{"compound": "ordered CdS₀.₅Se₀.₅", "space_group": "P3m1", "system": "+0.5% (0001) biaxial strain", "method": "optB88-vdW", "remark": "doubtful: the differences between the cells may be largely numerical noise or rounding", "hole mass (harmonic mean over directions) [m_e]": 0.227}
{"compound": "Ge₂BiGaTe₅", "space_group": "P3m1", "system": "P3m1 configuration, 40% heteroatomic pairs", "method": "MACE-MPA-0 (machine-learned potential)", "remark": "doubtful: it includes the strain energy of another functional's geometry", "energy relative to the P3m1 order with 20% unlike pairs [meV/atom]": 1.933}
{"compound": "HfZrTi2O8", "space_group": "C222", "system": "-0.75% biaxial strain in the (001) plane", "method": "PBEsol+U", "energy relative to the unstrained cell [meV/atom]": 0.874, "mean in-plane stress, positive in tension [GPa]": -1.466}
{"compound": "spinel Cr₂HgS₄", "system": "uniaxial [001] strain of -3%", "method": "DFT-PBEsol", "volume [Å³ per atom]": 18.6}
{"compound": "NbVO₄", "space_group": "P-4m2", "method": "DFT-PBE", "remark": "doubtful", "largest spin moment on one atom [μB]": 1.729}
{"compound": "SnCdFe₃", "space_group": "R3m", "system": "+0.75% (0001) biaxial strain", "method": "PET-OMat-S (machine-learned potential)", "volume [Å³ per atom]": 16.2}
{"compound": "NiCoRuSi₆", "space_group": "P3m1", "method": "DFT-PBE", "density of states within about 0.2 eV of the Fermi level [states/eV per atom]": 0.370}
{"compound": "C", "space_group": "Fmmm", "method": "DFT-HSE06", "calculated band gap [eV]": 0.00, "experiment": "C (phase not stated): band gap = 5.5 eV (indirect)"}
{"compound": "ordered In₀.₂₅Ga₀.₇₅Se₀.₅S₀.₅", "space_group": "P3m1", "system": "+2% (0001) biaxial strain", "method": "PBE+D3(BJ)", "hole mass (harmonic mean over directions) [m_e]": 0.205, "energy relative to the unstrained cell [meV/atom]": 6.046, "mean in-plane stress, positive in tension [GPa]": 2.013}
{"compound": "MnPS3", "space_group": "C2/m", "method": "rev-vdW-DF2", "lattice constant a [Å]": 5.994, "lattice constant b [Å]": 10.39, "lattice constant c [Å]": 6.696, "density [g/cm³]": 3.034, "mean distance to the nearest neighbour [Å]": 2.149, "β of the conventional cell [°]": 107.2, "experiment": "a = 6.083, b = 10.534, c = 6.801 Å (powder XRD refinement, on the paper's own axes)"}
{"compound": "MoS₃", "system": "2D form, +1.5% uniaxial strain along the shortest lattice vector", "method": "DFT-HSE06", "remark": "doubtful: the cells may differ in a second way, such as a distortion that only some of them made, so their differences needn't come from the stated change", "calculated band gap [eV]": 1.92}
{"compound": "ordered Ga₀.₂₅Al₀.₇₅P₀.₅As₀.₅", "space_group": "Pm", "method": "DFT-PBEsol", "remark": "doubtful", "static dielectric constant": 11.8}
{"compound": "TiNbPb₂O₆", "space_group": "P4/mmm", "method": "MACE-MPA-0 (machine-learned potential)", "volume [Å³ per atom]": 13.3}
{"compound": "ordered K₀.₅Na₀.₅CrSe₂", "space_group": "C2/m", "system": "↑↓↑↓ spin stacking of (001) planes", "method": "DFT-PBEsol", "largest spin moment on one atom [μB]": 2.695, "energy relative to the ferromagnetic start [meV per Cr atom]": 49.03}
{"compound": "In₃As₂Sb", "space_group": "P3m1", "method": "DFT-PBEsol", "lowest optical phonon at the zone centre (negative if imaginary) [cm⁻¹]": 31.82}
{"compound": "ordered TaAs₁.₅P₀.₅", "space_group": "Cm", "method": "PET-OMat-S (machine-learned potential)", "volume [Å³ per atom]": 17.9}